Formula	Symmetry	System	observed	Method	Remark	Result
LaMnSi (1 0 0)	P4/nmm	10.0 Å thick	LaMnSi (P4/nmm): work function = 3.2 eV	AM05	-	work function 2.4 eV
ordered Cd0.5Zn0.5Te	P3m1	thallium replacing cadmium, 1/9 substitution	-	PBEsol	doubtful	M_tot per cell 0.498 Bohr magnetons; largest single-site spin moment (m_max) 0.085 Bohr magnetons
HfTi2GeO8	Pmmm	neutral O vacancy (next to 2 Ge and 1 Ti), 36-atom cell	-	PBEsol	-	mean outward NN displacement Δr around the defect 0.113 angstrom; maximum host-atom displacement 0.210 angstrom
pyrite-type MgTe2 (1 1 1)	-	12.3 Å thick	-	LAK	-	ionization energy 5.8 eV
MgAl3B8	Pmmm	neutral aluminum vacancy (site 1 of 2), 48-atom supercell	-	PBEsol	-	mean outward NN displacement Δr around the defect 0.011 angstrom; maximum host-atom displacement 0.106 angstrom
ZrTiNO	R3m	niobium replacing titanium, doped with 14.3% niobium	-	PBEsol	-	DOS near EF (about ±0.4 eV) 0.393 states/eV per atom
Sb2Se3	Pnma	2D sheet, 1-layer-thick film	Sb2Se3 (Pnma): electron affinity = 4.15 eV	HSE06@PBE	-	electron affinity 4.1 eV
TaW2MoN4	P-3m1	bismuth replacing tantalum, 1/4 substitution	-	PBE	-	DOS near EF (about ±0.4 eV) 0.440 states/eV per atom
YScInN3	P2/m	-	-	PBEsol	doubtful	static dielectric constant 87
YNi2B2C (1 0 0)	I4/mmm	7.0 Å thick	-	PBE	-	work function 4.1 eV
BeO	P42/mnm	(001) surface, 6.7 Å film	BeO (P63mc): electron affinity = 1.5 eV	RPBE+D3	-	electron affinity 0.6 eV
YLuNb2O8	P1	-	-	MACE-MPA-0 (machine-learned potential)	-	Voigt–Reuss–Hill shear modulus 71.75 GPa; modulus of elasticity (Hill average) 186.7 GPa; highest Γ-point phonon frequency of the simulation cell 729.0 cm⁻¹; mixing energy relative to YNbO4 and LuNbO4 in the P21 structure 2.327 meV per atom; polycrystalline Poisson's ratio ν (Hill average) 0.301; vL (polycrystal) 6.216 km s⁻¹